Q: What does PBEsol give for K₂S₂O₅(010) surface in P2₁/m (thickness t = 12.3 Å)?
A: The EA is 2.60 eV.

Q: What does LDA give for Sb at the Te position (Sb_Te) in Ra₂TeF₂ in I4/mmm (on 1 of 5 sublattice sites)?
A: The calculated largest gap near E_F is 1.833 eV.

Task: estimate the HSE06 result for SrCaCo4GaB3 in C2 (remark: doubtful: it includes the strain energy of another functional's geometry).
Answer: enthalpy of formation 0.04 eV atom⁻¹

Q: What does WC give for Au₈WMo₃ in Imm2?
A: The calculated bandgap is 0.00 eV.

Task: estimate the HSE03 result for Pd at the Co position (Pd_Co) in Co₂RhRb₂S₄ in Fmmm (on 1 of 8 sublattice sites).
Answer: calculated largest gap near E_F 1.233 eV, calculated gap between the highest occupied and lowest unoccupied levels 1.233 eV, total spin moment m_s of the cell 11 μ_B and maximum site-projected spin moment 1.276 μ_B

Task: estimate the r2SCAN result for Zn2Ge2SbP3 in C2.
Answer: hole conductivity effective mass (directional harmonic mean) 0.184 m₀, Voigt–Reuss–Hill shear modulus 47.47 GPa, VRH Young's modulus 117.3 GPa, formation energy referenced to the I-42d phases of ZnGeP₂ and ZnGeSb₂ 41.30 meV atom⁻¹, Poisson's ratio (Voigt–Reuss–Hill average) 0.235 and polycrystalline longitudinal sound velocity 5.417 km s⁻¹

Task: estimate the optB88-vdW result for InZr₆Sb in Pm-3.
Answer: DOS near E_F (about ±0.4 eV) 1.274 states/eV per atom

Q: What does HSE06 give for Nb at the Ta position (Nb_Ta) in Pd₆VTa in P4/mmm (on 1 of 4 sublattice sites) (remark: doubtful: the cell isn't fully relaxed)?
A: The substitution energy E_sub is 0.43 eV.

Task: estimate the HSE06 result for GaLa₂Te(11-20) surface in R-3m (thickness t = 8.6 Å).
Answer: calculated bandgap 0.00 eV

Q: What does rVV10 give for ScHI2 in Cmcm?
A: The atomic volume is 24.1 Å3/atom.

Task: estimate the HSE12 result for a (010)-oriented surface of roterbärite (BiPdCuSe₃) (thickness t = 7.9 Å) (remark: doubtful: it includes the strain energy of another functional's geometry).
Answer: surface energy γ 0.53 J/m²

Task: estimate the PET-OMat-S (machine-learned potential) result for HgS in Pmmn.
Answer: atomic volume 29.7 Å3/atom
In experiments on HgS (F-43m), the volume is 25.05 Å³/atom (diffraction).

Q: What does HSE06 give for GeTe(100) surface in P4/m (thickness t = 11.1 Å)?
A: The EA is 4.01 eV.
When GeTe (R3m) is measured, the electron affinity is 4.2 eV (2e+20 carriers per cm³, from Al-Al2O3-GeTe junction, tunnelling).

Q: What does PBEsol give for Ge substituting for In in Rb2KInF6 in I4/m (1 in 4)?
A: The substitution energy E_sub is 1.75 eV.

Q: What does r2SCAN+rVV10 give for the (100) surface of MgYAl4 in Immm (4.5 Å film)?
A: The electron work function is 4.21 eV.

Q: What does HSE06 give for TcRb₂Cl₂I₄(110) surface in C2/m (thickness t = 18.3 Å) (remark: doubtful: the run may have ended in a false, metastable or unconverged electronic or spin state)?
A: The electron work function is 5.71 eV.

Task: estimate the TASK result for Lu at the Ti position (Lu_Ti) in ilmenite-type TiNiO₃ (on 1 of 8 sublattice sites) (remark: not the ground state).
Answer: total spin moment m_s of the cell 17 μ_B and maximum site-projected spin moment 1.741 μ_B

Task: estimate the BLYP result for CrTi₅N₆ in C2/m (remark: not the ground state).
Answer: total magnetic moment per atom 0.17 μB per atom

Q: What does PBEsol0 give for ZrAgKF₆ in P312?
A: The bulk modulus B_0 is 22 GPa.

Task: estimate the PBEsol result for SnNi₂Pu₂(100) surface in P4/mbm (thickness t = 3.5 Å) (remark: not the ground state).
Answer: total magnetic moment per atom 2.22 μB per atom

Task: estimate the r2SCAN+SOC result for AlPt₅(10-10) surface in P-62m (thickness t = 16.6 Å).
Answer: electron work function 5.28 eV

Q: What does r2SCAN give for neutral Sr on the Mg site (Sr_Mg) (site 1 of 3) in Al₂Mg₆Sr in P4/mmm (72-atom supercell)?
A: The DOS near E_F (about ±0.4 eV) is 0.411 states/eV per atom.

Task: estimate the TM result for Pb at the Ga position (Pb_Ga) (11-fold site) in Ga₄Mg₇ in P-6m2 (on 1 of 12 sublattice sites) (remark: doubtful: it includes the strain energy of another functional's geometry).
Answer: substitution energy E_sub 0.53 eV

Q: What does r2SCAN give for the (100) surface of ZrV2B2 in I4/mmm (6.8 Å film) (remark: doubtful: it includes the strain energy of another functional's geometry)?
A: The surface energy γ is 3.19 J/m².

Q: What does r2SCAN+D4 give for F at the S position (F_S) (next to 4 Zn) in Zn₄CdS₂Se₃ in Imm2 (on 1 of 6 sublattice sites) (remark: doubtful: it includes the strain energy of another functional's geometry)?
A: The substitution energy E_sub is 0.24 eV.

Task: estimate the HSE06 result for Sn₂Pd₄La(101) surface in I4/mcm (thickness t = 8.8 Å).
Answer: DOS near E_F (about ±0.2 eV) 0.440 states/eV per atom

Task: estimate the LAK result for Ta3Nb5N8 in P-6m2.
Answer: DOS near E_F (about ±0.4 eV) 0.171 states/eV per atom

Q: What does r2SCAN give for WV₂B₆(10-10) surface in P6/mmm (thickness t = 18.1 Å)?
A: The electron work function is 5.31 eV.

Q: What does PBEsol give for a film with its surfaces parallel to the (100) planes of Sn₄Rh₃ (about 12 Å thick, with copper in place of the outermost rhodium)?
A: The DOS near E_F (about ±0.2 eV) is 0.605 states/eV per atom.

Q: What does LDA give for MoNb₂HfC₄(010) surface in C2/m (thickness t = 7.9 Å) (remark: doubtful: it includes the strain energy of another functional's geometry)?
A: The surface energy γ is 3.39 J/m².

Task: estimate the r2SCAN+SOC result for As substituting for S (next to 2 Sn and 1 Ta) in TaSn3S4Se4 in P2/m (1 in 8) (remark: doubtful: it includes the strain energy of another functional's geometry).
Answer: substitution energy E_sub 1.49 eV

Task: estimate the PBEsol result for the (110) surface of Fe3AlSi2 in P4/mmm (3.9 Å film).
Answer: electron work function 4.79 eV